Calculations on BiFeO3 (R3c) (at 5 GPa) with AM05 yield a net moment of 0.00 μB/atom. Experiment gives BiFeO3 (perovskite) a saturation moment per atom of 0.01 μB (in a saturating field, 5 K, weak ferromagnetism of canted antiferromagnet, epitaxial film, SQUID magnetometry). Calculations on Mg2CuHgO4 (R3m) with PBE+D3(BJ) yield a density of states within about 0.2 eV of the Fermi level of 0.227 states/eV per atom, a spin polarisation near the Fermi level of -91.78 % and a largest spin moment on one atom of 0.619 μB. Calculations on VO2(B) ((100) in-plane biaxial strain of +2%) with DFT-PBE yield a lattice constant a of 11.72 Å, a lattice constant b of 3.788 Å, a lattice constant c of 6.561 Å, a density of 3.955 g/cm³, a mean distance to the nearest neighbour of 1.825 Å and a shortest distance from O to its first shell of neighbours of 1.690 Å. Measurements on VO2 (C2/m) find a = 12.03, b = 3.69, c = 6.42 Å (powder, on the paper's own axes). Measurements on unstrained VO2 (VO2(B), C2/m) find a density of 4.05 g/cm³. Calculations on rock-salt AgBr (Fm-3m) with DFT-PBEsol yield a volume of 22.8 Å³/atom. Experiment gives it a volume of 24.04 Å³/atom (diffraction). With DFT-PBE, we obtain for PdS2 (Pa-3) (on the lattice of PdSe2) a density of states within about 0.4 eV of the Fermi level of 0.612 states/eV per atom. With PET-OMAD-S (machine-learned potential), we obtain for ordered Hf0.25Zr0.75O2 (Amm2) (ε_[100] = +0.5%, uniaxial) an energy relative to the unstrained cell of 0.200 meV/atom and a uniaxial stress, positive in tension of 1.182 GPa. With PET-OMat-S (machine-learned potential), we obtain for a 2D slab of TiPtSTe3 (+1.5% in-plane biaxial strain) an energy relative to the unstrained cell of 3.191 meV/atom and a mean in-plane stress, positive in tension of 0.844 N/m. With DFT-PBE, we obtain for ordered In0.5GaAl0.5O3 (R3) ((0001) in-plane biaxial strain of +3%) a mean electron mass of 0.21 m_e. Calculations on Ti3Sn (Pm-3m) with DFT-PBE yield an elastic constant C44 of 85.80 GPa and a Poisson's ratio (Hill average) of 0.350. With DFT-PBEsol, we obtain for ordered Al0.75In0.25N (I4/mmm) (ε_[001] = -1.2%, uniaxial) a volume of 9.5 Å³/atom. Calculations on NiZnGa4 (C2/m) ((001) in-plane biaxial strain of -2.25%) with LAK yield a density of states within about 0.2 eV of the Fermi level of 0.302 states/eV per atom. With DFT-PBEsol, we obtain for MnOsPtGa (F-43m) (remark: not the ground state) a theoretical band gap of 0.00 eV. With DFT-PBEsol, we obtain for YRu2Si2 (I4/mmm) (P = 8 GPa) a change in volume of -4.322 %. With DFT-PBE, we obtain for Zn8S7Se (P3m1) (+1% uniaxial strain along [0001]) a theoretical smallest direct gap of 1.768 eV. With DFT-PBEsol, we obtain for Pb2CGe (P3m1) a volume of 24.4 Å³/atom. Calculations on C (Fd-3m) (+1% biaxial strain in the (111) plane) with DFT-PBEsol yield an energy relative to the unstrained cell of 4.239 meV/atom and a mean in-plane stress, positive in tension of 12.20 GPa. With optB88-vdW, we obtain for orthorhombic GeTe an energy of formation of -0.12 eV/atom. In the lab, GeTe (R3m) shows a formation enthalpy of -7.8 kcal/mol (298 K). Calculations on Li2FeO2 (P-3m1) with MACE-MPA-0 (machine-learned potential) yield a volume of 9.3 Å³/atom. With DFT-PBE, we obtain for monoclinic NaOH (P21/m) a volume of 11.2 Å³/atom. In experiments on NaOH (P21/m), the volume is 10.98 Å³/atom (diffraction). With PBE0@PBE, we obtain for Al2ZrO5 (Cmcm) (shear strain of +3.38% between the [100] and [001] directions) a theoretical band gap of 7.51 eV. With DFT-PBE, we obtain for ordered ZnSe0.5Te0.5 (P3m1) ((11-20) in-plane biaxial strain of -0.5%) a theoretical band gap of 0.58 eV. In experiments on unstrained ZnSe0.5Te0.5 (alloy, F-43m), the band gap is 2.12 eV. With DFT-PBE, we obtain for wurtzite LiF (P = 6 GPa) (remark: doubtful: it includes the strain energy of another functional's geometry) an enthalpy relative to the rocksalt structure of 47.58 meV/atom. With PET-OMAD-S (machine-learned potential), we obtain for ordered WNbSi1.5Ge0.5 (Pmm2) a shear modulus (Hill average) of 72.15 GPa and a Young's modulus (Hill average) of 191.3 GPa. With DFT (LDA), we obtain for CuInO2 (P3m1) ((0001) in-plane biaxial strain of -1.5%) a density of states within about 0.2 eV of the Fermi level of 0.421 states/eV per atom, a mean Fermi velocity of 1.950 10⁵ m/s, an energy relative to the unstrained cell of 3.652 meV/atom and a mean in-plane stress, positive in tension of -2.947 GPa.